First-principles data

Crystal  Space group  System  Method  Remark  Result  experimental value
Li4SrP2  R-3m  -  r2SCAN meta-GGA  -  root mean square atomic displacement (Li, ∥ c, 298 K) 0.139 Å; rms displacement of Li perpendicular to c at 298 K 0.121 Å; root mean square atomic displacement (Sr, ∥ c, 298 K) 0.092 Å; rms displacement of Sr perpendicular to c at 298 K 0.101 Å; root mean square atomic displacement (P, ∥ c, 298 K) 0.098 Å; rms displacement of P perpendicular to c at 298 K 0.086 Å  -
Ti$_4$AlN$_3$  P6$_3$/mmc  XPS Ti 2p signal, reference: titanium, in space group 194  r2SCAN meta-GGA  -  core-electron binding energy (CEBE) measured from the Fermi level 454.48 eV; XPS chemical shift 0.68 eV; initial-state shift 0.60 eV; final-state part of the XPS binding energy shift 0.08 eV  -
Hf$_3$Ge$_2$  P4/mbm  -  r2SCAN meta-GGA  -  rms atomic displacement of hafnium per Cartesian direction at 0 K 0.030 Å; rms atomic displacement of germanium per Cartesian direction at 0 K 0.036 Å  -
L10 NiCo  -  -  DFT (PBEsol)  -  resistivity ρ$_a$ at T = 300 K 1.9 μΩ·cm; c-axis resistivity at 300 K 1.9 μΩ·cm  NiCo (alloy, Fm-3m): resistivity 9 μΩ cm (300 K, four-point probe); NiCo (Fm-3m): resistivity 24 μΩ cm (298 K)
tetragonal CoMg$_2$H$_5$  -  -  r2SCAN meta-GGA  -  ε$_s$ 18  -
Rh$_3$YSi$_2$  P6/mmm  n-type conduction  HSE06+SOC  -  Seebeck coefficient at 900 K and a carrier concentration of 1e+18 cm⁻³ -6 μV/K; Seebeck coefficient at 900 K and a carrier concentration of 1e+19 cm⁻³ -6 μV/K; Seebeck coefficient at 900 K and a carrier concentration of 1e+20 cm⁻³ -6 μV/K; Seebeck coefficient at 900 K and a carrier concentration of 1e+21 cm⁻³ -8 μV/K  -
Sc5Sb3S  P63/mcm  -  r2SCAN meta-GGA  -  mean Sc on-site force constant 99 N/m; mean Sb on-site force constant 118 N/m; mean S on-site force constant 139 N/m  -
Bi2O2(C4O4)  C2/m  -  r²SCAN+rVV10 and r²SCAN  -  dimensionless Fröhlich coupling strength for electrons 4.76; polaron binding energy E$_{pol}$ (electron) 266 meV; hole Fröhlich coupling constant 2.48; E$_{bind}$ of the hole polaron 135 meV; hole polaron effective mass 1.4 m0; effective LO phonon energy ħω_LO 53 meV  -
Sc$_3$BiTe$_2$  I4/mmm  -  r2SCAN meta-GGA  -  plasma frequency 4.3 eV; Fermi velocity v$_F$ (rms) 0.54 ×10⁶ m/s; total density of states at E$_F$ (spin up + spin down) 0.64 per eV per atom; λ$_{ep}$ 0.56; transport electron-phonon coupling constant 0.81; phonon energy at which the cumulative transport electron-phonon coupling reaches half its total 11 meV  -
BSeF  R3m  -  r²SCAN+rVV10  -  centroid of the B-projected phonon DOS 665 cm-1; centroid of the Se-projected phonon DOS 188 cm-1; centroid of the F-projected phonon DOS 327 cm-1  -
Pt$_2$Ge  I4/mmm  -  PBEsol+SOC  -  plasma frequency 6.6 eV; Fermi velocity v$_F$ (rms) 1.00 ×10⁶ m/s; total density of states at E$_F$ (spin up + spin down) 0.27 per eV per atom; λ$_{ep}$ 0.29; transport electron-phonon coupling constant 0.29; phonon energy at which the cumulative transport electron-phonon coupling reaches half its total 8.0 meV  -
SnNbP$_3$O$_{12}$  R3c  -  r2SCAN meta-GGA  has imaginary modes  min. phonon freq. (imag. as negative) -47 cm-1; high-frequency edge of the phonon DOS 1288 cm-1  -
Bi$_2$AgSe$_3$Cl  P2$_1$/m  -  r²SCAN+rVV10  -  high-frequency edge of the phonon DOS 198 cm-1; ω$_{LO}$,max at Γ 197 cm-1; centroid of the phonon DOS 104 cm-1; equivalent Debye temperature for the first phonon frequency moment 200 K; maximum phonon gap 0 cm-1; zero-point energy 19.4 meV atom⁻¹  -
T′-phase Nd2CuO4  -  temp. 600 K  r2SCAN meta-GGA  -  cubic anharmonicity of the forces at classical thermal amplitudes as a percentage of the harmonic term 23; percentage contribution of four-phonon processes to the scattering of heat-carrying phonons 15; off-diagonal contribution to lattice thermal conductivity in percent 12  -
Ga$_2$Sr$_3$N$_4$  Pnna  -  HSE06 hybrid DFT  -  optical permittivity ε$_{opt}$ 5.22; n 2.28; birefringence 0.120; R (below E$_g$) 0.153; electronic dipole polarizability 20.3 Å³ per formula unit  -
W$_2$Zr  Fd$\bar{3}$m  -  PBEsol+SOC  -  plasma frequency 4.6 eV; Fermi velocity v$_F$ (rms) 0.56 ×10⁶ m/s; total density of states at E$_F$ (spin up + spin down) 0.47 per eV per atom; λ$_{ep}$ 0.22; transport electron-phonon coupling constant 0.22; phonon energy at which the cumulative transport electron-phonon coupling reaches half its total 18 meV  -